Computed values

With r²SCAN+rVV10, we obtain for GaAlNAs (space group P3m1) a near-Fermi-level density of states (DOS, window half-width ≈ 0.2 eV) of 0.064 states/eV per atom.

With DFT (PBEsol), we obtain for monoclinic Mg2CdZnSe2S2 (space group Cm) an εs of 8.5.

Calculations on orthorhombic HfTi2Zr6Ag3 (space group Cmmm) with DFT (PBEsol) yield an enthalpy of formation of -0.09 eV per atom.

Calculations on InGaAlAs3 (space group P3m1) (+1.5% uniaxial strain along [0001]) with DFT (PBEsol) yield a strain energy Es of 1.937 meV atom⁻¹ and a uniaxial stress (tension positive) of 1.710 GPa.

With hybrid DFT (HSE06), we obtain for tetragonal In2AlAsSb2 (space group I-4m2) a theoretical electronic band gap of 0.73 eV.

Calculations on tetragonal Ta4NiAl (space group I422) with DFT (PBEsol) (remark: doubtful) yield a basal-plane resistivity due to electron-phonon scattering at 300 K of 101.9 uOhm cm, a ρph(300 K) along c of 96.27 uOhm cm, a total EPC strength λ of 1.121 and an electron mean free path λ (300 K) of 1.398 nm.

Calculations on wolframite InTaO4 (space group P2/c) (+0.5% biaxial strain in the (001) plane) with hybrid DFT (HSE06) yield a volume of 12.1 Å³/atom. In the lab, unstrained InTaO4 (P2/c) shows a volume of 11.98 Å³/atom (diffraction).

With DFT (r2SCAN), we obtain for trigonal Ga3As2Sb (space group P31m) (remark: without LO-TO splitting) a highest Γ-point phonon frequency of 268 cm-1.

Calculations on orthorhombic Pt4AgTiCu4 (space group Pmmm) with DFT (r2SCAN) yield a volume of 14.0 Å³/atom.

With HSE06+D3(BJ), we obtain for tetragonal Au2Bi2O2SSe (space group P4mm) (constrained to the Ag2Bi2O2SSe lattice) a theoretical smallest valence-to-conduction band gap at the same k-point of 1.140 eV.

With DFT (PBEsol), we obtain for tetragonal Sc2TiGa (space group P4/mmm) an incompressibility of 84 GPa.

With DFT (PBEsol), we obtain for Na2ZnGeSeS3 (space group Cm) a Voigt–Reuss–Hill shear modulus of 14.33 GPa, a Hill-averaged Young's modulus of 38.35 GPa, a Poisson's ratio (Voigt–Reuss–Hill average) of 0.339, an isotropic aggregate VP of 4.145 km/s and a transverse elastic wave velocity in the polycrystal of 2.047 km/s.

With hybrid DFT (HSE06), we obtain for monoclinic Pb2ZnSe3 (space group Cc) (constrained to the Cd2ZnSe3 lattice) (remark: without LO-TO splitting) a highest Γ-point phonon frequency of 262 cm-1.

Calculations on Y2ZrP3 (space group Fmmm) with DFT (r2SCAN) yield a near-Fermi-level density of states (DOS, window half-width ≈ 0.4 eV) of 0.267 states/eV per atom.

Calculations on monoclinic Cd2TiO4 (space group C2/m) with MVS (remark: doubtful) yield an electron effective mass of 0.56 m_e.

With hybrid DFT (HSE06), we obtain for tetragonal Ca4SnAs (space group P4/mmm) a theoretical electronic band gap of 0.00 eV.

Calculations on hexagonal GaAg3 (space group P-6m2) with DFT (LDA) yield a near-Fermi-level density of states (DOS, window half-width ≈ 0.2 eV) of 0.208 states/eV per atom.

Calculations on tetragonal Sc6Cu4AlIn (space group I4/mmm) with DFT (PBEsol) yield a transverse elastic wave velocity in the polycrystal of 2.906 km/s and an elastic-constant Debye temperature TD of 369.7 K.

Calculations on rhombohedral HfTiNbSe6 (space group R3) with DFT (r2SCAN) yield a theoretical electronic band gap of 0.00 eV.

Calculations on rhombohedral Rb2CdSnBr6 (space group R3) with DFT (PBEsol) (remark: without LO-TO splitting) yield a highest Γ-point phonon frequency of 162 cm-1.

With GFN1-xTB (tight binding), we obtain for tetragonal PbSe2 (space group I4/mcm) (+1.5% uniaxial deformation along [100], cell otherwise fixed) a lowest zone-center optical phonon frequency (negative if imaginary) of 40.77 cm-1.

Calculations on tetragonal Ti4Zn (space group I4/mmm) with optB88-vdW yield a theoretical electronic band gap of 0.00 eV.

Calculations on CaMg2Cu3 (space group P4/mmm) with PET-OMat-S (machine-learned potential) yield a volume of 17.7 Å³/atom.

Calculations on Be4IrIn (space group F-43m) with LDA (VWN) (remark: doubtful: the gap is so narrow that the bands may be crossed or inverted) yield a theoretical electronic band gap of 0.13 eV.